Computed values

We ran HSE12s on Pb3SnZn2Rh8Fe2 [#139] (-0.8% strain applied along the [001] axis) (remark: doubtful: the cells may be in different spin or electronic states, so their differences needn't come from the stated change) and found that its density of states within about 0.4 eV of the Fermi level is 0.236 states/eV per atom, its spin polarisation near the Fermi level is -4.51 % and its largest spin moment on one atom is 3.638 μB.
When GaCoSc2Ge [#12] (-1.5% strain applied along the [100] axis) is calculated with GGA-PBEsol, the volume is 16.6 Å³ per atom.
When Ru3YB2 [#191] is calculated with BEEF-vdW, the density of states within about 0.2 eV of the Fermi level is 0.653 states/eV per atom.
When InYCO [#166] is calculated with B1WC, the theoretical band gap is 1.29 eV.
We ran HSE06 hybrid DFT on Hf3Ge2 [#127] ((001) in-plane biaxial strain of -1.2%) and found that its theoretical band gap is 0.00 eV. Experimentally, unstrained Hf3Ge2 (P4/mbm) has a band gap of 0 eV (metallic, no gap).
We ran r2SCAN meta-GGA on PbSnO3 [I4/mcm] (-0.75% biaxial strain in the (001) plane) and found that its energy relative to the unstrained cell is 1.482 meV/atom and its mean in-plane stress, positive in tension is -2.050 GPa.
We ran HSE06 hybrid DFT on Ag13In3 [Amm2] (+2% uniaxial strain along [100]) and found that its volume is 18.6 Å³ per atom.
We ran vdW-DF-C09 on LaAlTeSe [Pm] and found that its theoretical smallest direct gap is 0.719 eV.
We ran rVV10 on C2H4S2 [#33] ([010]–[100] shear strain: +2.25%) (remark: doubtful: the cell may not be fully relaxed) and found that its energy relative to the unstrained cell is 0.071 meV/atom.
When Al5Pt [#164] is calculated with MS0, the density of states within about 0.2 eV of the Fermi level is 0.373 states/eV per atom.
We ran r2SCAN meta-GGA on Zn2Ag2Pd [#166] and found that its volume is 15.3 Å³ per atom.
We ran HSE06 hybrid DFT on PtZr3S6Se2 [R-3m] and found that its theoretical band gap is 1.03 eV.
When stannite-type InMn2CuSe4 [#121] (-1% strain applied along the [110] axis) is calculated with MACE-MPA-0 (machine-learned potential), the energy relative to the unstrained cell is 0.319 meV/atom and the uniaxial stress, positive in tension is -0.398 GPa.
We ran AM05 on Al3Rh2 [#139] (remark: doubtful: it includes the strain energy of another functional's geometry) and found that its energy of formation is -0.86 eV per atom.
We ran HSE06 hybrid DFT on MoWSi2C4 [P3m1] and found that its density of states within about 0.2 eV of the Fermi level is 0.258 states/eV per atom.
When TlAgTe2 [#122] is calculated with SCAN (remark: doubtful: it includes the strain energy of another functional's geometry), the energy of formation is -0.11 eV per atom. In the lab, TlAgTe2 (phase not stated) shows a formation enthalpy of -62.1 kJ/mol (298 K, EMF).
We ran PET-OMAD-S (machine-learned potential) on Ti2CuAl2 [R3m] (+1% uniaxial strain along [0001]) and found that its energy relative to the unstrained cell is 0.842 meV/atom and its uniaxial stress, positive in tension is 1.595 GPa.
We ran rev-vdW-DF2 on MoAg2Br6 [#148] (+1% strain along [11-20], no Poisson relaxation) and found that its net moment is 0.22 μB per atom.
When Sc5RhAu4 [P4/mmm] is calculated with SevenNet-l3i5 (machine-learned potential), the shear modulus (Hill average) is 24.47 GPa, the Young's modulus (Hill average) is 68.44 GPa, the elastic constant C11 is 133.6 GPa, the elastic constant C12 is 97.63 GPa, the elastic constant C13 is 103.6 GPa and the elastic constant C33 is 135.3 GPa.
We ran r2SCAN meta-GGA on pyrochlore Os2Lu2O7 (remark: doubtful: two programs disagree under PBEsol) and found that its energy of formation is -2.32 eV per atom.
When C7H5N3S6 [P-1] is calculated with r2SCAN+D3(BJ), the hole mass (harmonic mean over directions) is 1.353 m_e.
When CrTi2HfN4 [R3m] (at 8 GPa) is calculated with OFR2, the net moment is 0.26 μB per atom.
When MoY2Pb3O9 [#164] is calculated with PET-OMat-S (machine-learned potential), the lowest optical phonon at the zone centre (negative if imaginary) is -110.7 cm⁻¹.
We ran optPBE-vdW on Ga7P2Bi2Sb3 [#160] (at 4 GPa) and found that its volume is 26.5 Å³ per atom.
We ran TASK on Ag2BaSiS3Se [#35] and found that its hole mass (harmonic mean over directions) is 0.548 m_e.
We ran PBEsol+D3 on H5PCl2 [Imm2] and found that its volume is 16.5 Å³ per atom.
We ran OFR2 on NbZr2CrN4 [#119] (opposite spins on successive (101) layers) and found that its density of states within about 0.4 eV of the Fermi level is 0.390 states/eV per atom and its largest spin moment on one atom is 2.803 μB.
When SiSe2 [#164] is calculated with rev-vdW-DF2, the shear modulus (Hill average) is 26.64 GPa, the Young's modulus (Hill average) is 65.28 GPa, the energy relative to the I-42d structure is 65.35 meV/atom and the Poisson's ratio (Hill average) is 0.225.
We ran HSEsol on In2B4PSb5 [#156] and found that its density of states within about 0.4 eV of the Fermi level is 0.271 states/eV per atom.
We ran r2SCAN meta-GGA on ZrB2C [#166] and found that its bulk modulus is 210 GPa.
When URbO3Cl [#11] (+1% strain applied along the [100] axis) is calculated with HSE06 hybrid DFT, the theoretical band gap is 3.83 eV.
When In5Ag [#140] is calculated with GGA-PBEsol (remark: without LO-TO splitting), the top optical phonon is 139 cm⁻¹.